Compound, Space group, Case, Method, Remark, Result, measured
Ba1 Ca1 Ge6 Ir2, "Amm2, No. 38", external pressure of 9 GPa, DFT-r2SCAN, -, electronic density of states near the Fermi level (within about 0.2 eV) 0.337 states/eV per atom, -
Cd1 Cu2 Se1 Sn1 Te3, "Cm, No. 8", +1.5% uniaxial strain parallel to [010], DFT-PBEsol, -, "electronic density of states near the Fermi level (within about 0.2 eV) 0.057 states/eV per atom; strain energy Es 1.099 meV/atom; σ (uniaxial, tension positive) 0.852 GPa", -
ScIn2AlN4, Cmmm, at 6 GPa, DFT-PBEsol, without LO-TO splitting, maximum zone-center phonon frequency (no LO-TO splitting) 672 cm-1, -
CsNbTeO6, P312, -, DD-PBE0, -, calculated E_gap 4.83 eV, -
N3 W1 Zr2, "Immm, No. 71", -, DFT-HSE06, -, formation energy -1.16 eV per atom, -
Cd1 Se2 Zn1, "P-4m2, No. 115", +1% biaxial strain parallel to (001), SevenNet-l3i5 (machine-learned potential), -, V/N 26.9 Å^3/atom, -
C6 Ge1 Si3, "Cm, No. 8", -, DFT-r2SCAN, -, V/N 10.2 Å^3/atom, -
A15 Zr3Sn, -, -, DFT-PBEsol, doubtful, electron-phonon coupling constant λ 1.096; mean free path le of conduction electrons at 300 K 1.266 nm, -
Si5 Sn1, "P3m1, No. 156", -, revTPSS, -, calculated E_gap 0.00 eV, -
Al1 Cu4 Pt1, "F-43m, No. 216", -, DFT-PBEsol, -, lowest ω_opt(Γ) (< 0 if imaginary) 25.38 cm-1, -
Ca2 S3 Sr1, "P-3m1, No. 164", -, GAM, -, harmonic average of the effective mass of holes over crystal directions 0.579 m₀; G_VRH 36.06 GPa; polycrystalline Young's modulus (Hill) 87.98 GPa; c11 98.17 GPa; c12 27.91 GPa, -
Co1 Ni8, "I4/mmm, No. 139", -, PET-OMat-S (machine-learned potential), -, c44 134.7 GPa; Poisson's ratio (Voigt–Reuss–Hill average) 0.290; longitudinal sound speed in the polycrystalline material 6.053 km s⁻¹; isotropic aggregate VS 3.289 km s⁻¹; θD from elastic constants 494.7 K, -
Co3 Hf1 In3 Zn3 Zr2, "Imm2, No. 44", +1% biaxial strain parallel to (001), DFT-PBEsol, without LO-TO splitting, maximum zone-center phonon frequency (no LO-TO splitting) 232 cm-1, -
C5 Si4 Ti1, "Imm2, No. 44", -, DFT-PBEsol, -, formation energy -0.17 eV per atom, -
Ag1 Cu5 Pt4, "Pmmm, No. 47", -, HISS, -, electronic density of states near the Fermi level (within about 0.4 eV) 0.327 states/eV per atom, -
B1 Mg3 N3, "P4/mmm, No. 123", -2.4% uniaxial strain parallel to [110], DFT-r2SCAN, -, cell length a 3.060 angstrom; cell length c 7.867 angstrom; calculated density 2.836 g/cm³; average nearest-neighbor distance ⟨dNN⟩ 1.743 angstrom; min. N–1NN distance 1.340 angstrom; maximum distance from N to its first-shell neighbors 2.204 angstrom, "B1 Mg3 N3 (hexagonal, Mg3BN3(I), low-pressure phase, P63/mmc): density = 2.39 g/cm³"
Cu2 Ge1 S2 Te1, "Imm2, No. 44", "+2% [010] uniaxial strain, lateral dimensions fixed", DFT-r2SCAN, without LO-TO splitting, maximum zone-center phonon frequency (no LO-TO splitting) 351 cm-1, -
Ag4 P2 Sr1, "R-3m, No. 166", -, HISS, -, V/N 19.9 Å^3/atom, -
Ba1 Cl3 S3 Sr2 Tl3, "Cm, No. 8", -, sX-LDA, -, V/N 30.3 Å^3/atom, -
Al1 B1 N2, "P3m1, No. 156", external pressure of 2.5 GPa, DFT-r2SCAN, -, cell length a 2.848 angstrom; cell length c 4.636 angstrom; calculated density 3.356 g/cm³; average nearest-neighbor distance ⟨dNN⟩ 1.637 angstrom; min. N–1NN distance 1.515 angstrom; maximum distance from N to its first-shell neighbors 1.877 angstrom, -
Na2AgAuF4, Pm, -, SOGGA, -, formation energy -1.60 eV per atom, -
wolframite-type ScTaO4, -, +2% uniaxial strain parallel to [100], DFT-PBEsol, -, V/N 11.6 Å^3/atom, -
wurtzite CdSe, "P63mc, No. 186", +1% biaxial strain parallel to (10-10), DFT-r2SCAN, -, lowest ω_opt(Γ) (< 0 if imaginary) 34.62 cm-1; lattice thermal conductivity (κxx + κyy + κzz)/3 at 300 K 8.028 W m⁻¹ K⁻¹; lattice thermal conductivity κ⊥ (normal to c) at 300 K 7.863 W m⁻¹ K⁻¹; lattice contribution to the c-axis thermal conductivity at 300 K 8.358 W m⁻¹ K⁻¹; average lattice thermal conductivity of the isotopically pure crystal at 300 K 8.202 W m⁻¹ K⁻¹, "unstrained CdSe (hexagonal, P63mc): thermal conductivity = 6.9 W/(m K) (single crystal, along c); unstrained CdSe (hexagonal, point group 6mm, P63mc): thermal conductivity = 6.2 W/(m K) (single crystal, in the basal plane, 293 K); unstrained CdSe (wurtzite, P63mc): thermal conductivity = 6.2 W/(m K) (single crystal)"
Au1 Ga1 S1 Se1, "R3m, No. 160", with the lattice vectors of InGaSSe, MGGAC, -, electronic density of states near the Fermi level (within about 0.2 eV) 0.575 states/eV per atom, -
F2 In1 Lu1 O2, "Pc, No. 7", -, r2SCAN+D4, -, mean clamped-ion dielectric constant 3.314; orientationally averaged refractive index in the long-wavelength limit 1.821, -
Mg2 Se1 Te1, "P3m1, No. 156", -, DFT-PBEsol, -, V/N 29.6 Å^3/atom, -
Cu2Zn4GeSi, P-6m2, -, r2SCAN+D3(BJ), -, V/N 14.3 Å^3/atom, -
Ni4Cu3, R3, on the lattice of Pt4Cu3, rMS-RPBEl, -, electronic density of states near the Fermi level (within about 0.2 eV) 0.873 states/eV per atom; spin polarisation near the Fermi level -54.76 %; maximum spin magnetic moment on a single atom 0.663 μB, -
antiferrodistortive SrTiO3, -, "+2% [100] uniaxial strain, lateral dimensions fixed", DFT-PBEsol, without LO-TO splitting, maximum zone-center phonon frequency (no LO-TO splitting) 801 cm-1, "unstrained SrTiO3 (cubic perovskite, Pm-3m): highest zone-centre phonon = 546.1 cm⁻¹ (single crystal, 300 K, FTIR reflectivity)"
Br1 F1 Rb1, "I4/mmm, No. 139", -, DFT-PBEsol, -, bulk modulus B 22 GPa, -
Al1 Au1 La1, "P-62m, No. 189", with the lattice vectors of LaNiAl, DFT-r2SCAN, -, calculated E_gap 0.00 eV, -
CsLiMgS2, I-4m2, -, DFT-r2SCAN, -, calculated Eg^dir 3.992 eV, -